Simulation summary

Crystal, Space group, System, Method, Remark, Result, measured
titanium(IV) oxide (anatase), -, -, PBE, -, average volume per atom 11.7 Å³ per atom, volume 11.36 Å³/atom (diffraction)
VMoN2, P-6m2, "neutral N interstitial, 32-atom cell", LAK, -, D(E) averaged from about 0.4 eV below to about 0.4 eV above EF 0.450 states/eV per atom, -
tetragonal ordered KBr0.5Cl0.5, P4/mmm, -, PBEsol, -, crystallographic density Dx 2.442 g/cm³; avg. NN distance rNN 3.204 Å; average distance between Cl and its 6 nearest neighbours 3.205 Å; average distance between Br and its 6 nearest neighbours 3.205 Å, -
rhombohedral ordered Si0.5Ge0.5, R-3m, "neutral Si(Ge) defect, 64-atom cell, Si-rich", PBEsol, -, formation energy 0.02 eV, -
Ta4NbC5, R-3m, -, PBEsol, -, ΔEf -0.67 eV atom⁻¹, -
monoclinic Zr5C2N3, C2/m, "(100) facet, 7.3 Å film", PBEsol, -, D(E) averaged from about 0.2 eV below to about 0.2 eV above EF 0.275 states/eV per atom, -
rhombohedral ordered ScGa0.5Al0.5O3, R3, "neutral Al(i) defect, 40-atom cell, from the pure elements", PBE, doubtful: it includes the strain energy of another functional's geometry, formation energy 4.36 eV, -
MoSi2-type AlAu2, -, "(001) facet, 13.1 Å film", r2SCAN, -, calculated electronic band gap 0.00 eV, "bulk AlAu2 (phase not stated): band gap 0 eV (metallic, no gap)"